Calculated properties

At the r2SCAN+U level, LuNiO₃ [Imma, no. 74] shows a magnetization M of 0.20 μ_B/atom.
According to r2SCAN meta-GGA, K2PuOs3O12 [C2] has an electron occupation of the 3p subshell per potassium atom of 6.0, an occupied K 3p band centre relative to E_F of -13.46 eV, an electron occupation of the 6d subshell per plutonium atom of 1.4, an occupied Pu 6d band centre relative to E_F of -4.47 eV, an electron occupation of the 5f subshell per plutonium atom of 4.8 and an occupied Pu 5f band centre relative to E_F of -1.51 eV.
According to r2SCAN shifted to the HSE06 gap, NaZn(OH)3 [P42bc] has a refractive index perpendicular to the c axis at 589 nm of 1.59 and a refractive index n_c at 589 nm of 1.58.
According to r2SCAN+rVV10, CsNaAg2Cl4 [I222] has a Na quadrupolar coupling magnitude of 0.526 MHz, a highest-frequency Na NQR line of 0.268 MHz, an Ag-site V_zz of -16.1 ×10²¹ V/m², an EFG asymmetry parameter η at the Ag site of 0.32, a Cl-site V_zz of 10.7 ×10²¹ V/m² and an EFG asymmetry parameter η at the Cl site of 0.21.
At the r2SCAN+rVV10 level, Ca₂Pt₂Bi₃ [C2/m, no. 12] shows a bulk modulus of 71 GPa.
At the r2SCAN meta-GGA level, Sc4NiGa [C2/c] shows a magnetization M of 0.31 μ_B/atom.
According to r2SCAN meta-GGA, VMn₂Pd₉ [P4/mmm, no. 123] has an average QTAIM charge of V of 1.30 e, an average QTAIM charge of Mn of 0.96 e and an average QTAIM charge of Pd of -0.36 e.
At the r2SCAN meta-GGA level, PtInGa [Pnma, no. 62] shows a Ga quadrupolar coupling magnitude of 9.26 MHz and a highest-frequency Ga NQR line of 4.63 MHz.
According to HSE06 hybrid DFT, CuSnH2F8 [P-1] has a calculated direct gap E_g^dir of 5.21 eV and a calculated E_g^SOC of 5.11 eV.
At the r2SCAN + spin-orbit coupling level, MnPt₆In [P4/mmm, no. 123] shows a magnetocrystalline anisotropy constant of 0.44 MJ/m³, a magnetocrystalline energy of 0.34 meV per magnetic atom, a magnetocrystalline anisotropy field μ₀H_A of 2.5 T, a magnetic hardness parameter κ of 1.68, a theoretical maximum energy product of 39 kJ/m³ and a net spin magnetization of 0.44 T.
According to r2SCAN meta-GGA, NaMg₂IO₆ [Pnnm, no. 58] has a Mg quadrupolar coupling magnitude of 4.51 MHz, a highest-frequency Mg NQR line of 1.34 MHz, an I-site V_zz of -2.79 ×10²¹ V/m², an EFG asymmetry parameter η at the I site of 0.31, an I quadrupolar coupling magnitude of 46.4 MHz and a highest-frequency I NQR line of 13.7 MHz.
According to r2SCAN meta-GGA, In₂S₃ [P2₁/m, no. 11] has a bulk modulus of 29 GPa. Measurements on In2S3 (I41/amd) find a bulk modulus of 63 GPa (powder, high-pressure X-ray diffraction).
According to r2SCAN+U, Sr₂Co(SeO₃)₂Cl₂ [P2₁/c, no. 14] has a calculated direct gap E_g^dir of 3.67 eV.
According to HSE06 hybrid DFT, YbH₂ [Pnma, no. 62] has a calculated direct gap E_g^dir of 1.93 eV, a calculated E_g^SOC of 1.36 eV and a calculated minimum direct band gap with spin-orbit coupling of 1.41 eV.
According to r2SCAN meta-GGA, CaPdIn₄ [Pmma, no. 51] has a Pd–In nearest-neighbor distance of 2.65 Å and a Ca–Pd nearest-neighbor distance of 3.06 Å.
According to r2SCAN meta-GGA, Sc5Rh4Ga [P4/mmm] has an imaginary part of the interband dielectric function at 3 eV of 8.6 and an imaginary part of the interband dielectric function at 5 eV of 12.